SrHfO3 [Pnma], (001) surface, 11.5 Å film
functional: PBE
remark: doubtful: it includes the strain energy of another functional's geometry
E_surf: 1.24 J m-2

chalcopyrite AgAlS2 [I-42d], (110) slab, film 8.0 angstroms in thickness
functional: PBEsol
ionization potential (IP): 6.05 eV

Fe2O3 [R-3c]
functional: PBEsol
average volume per atom: 8.5 Å3/atom
experiment: Fe2O3 (C2/c): volume = 10.07 Å³/atom (293 K, diffraction)

orthorhombic BiFeI [Pmn21], (100) slab, film 3.7 angstroms in thickness
functional: PBEsol
workfunction: 4.17 eV

trigonal ordered Ge0.5SiSn0.5C [P3m1], As substituting for Sn (site 1 of 2), doped with 25% arsenic
functional: PBE
density of electronic states g(E) within roughly 0.4 eV on either side of the Fermi level: 0.145 states/eV per atom

rhombohedral AlCu [R-3m], (11-20) slab, film 8.2 angstroms in thickness
functional: LDA
density of electronic states g(E) within roughly 0.2 eV on either side of the Fermi level: 0.478 states/eV per atom

SiGe3N4O2 [P1], neutral N vacancy (site 1 of 4), 30-atom cell, from the pure elements
functional: SevenNet-l3i5 (machine-learned potential)
formation energy E_f: 2.34 eV

monoclinic AsFe2Ga [P21], (100) slab, film 9.1 angstroms in thickness
functional: PBE
remark: doubtful
workfunction: 4.42 eV